crystal & symmetry & system & measured & theory & cell volume per atom [Å³/atom] \\
\hline
phi-AgIn$_2$ & I4/mcm & under biaxial strain of -0.5% in the (001) plane & unstrained AgIn2 (I4/mcm): volume = 22.17 Å³/atom (diffraction) & PET-MAD-S 1.6 (machine-learned potential) & 22.4 \\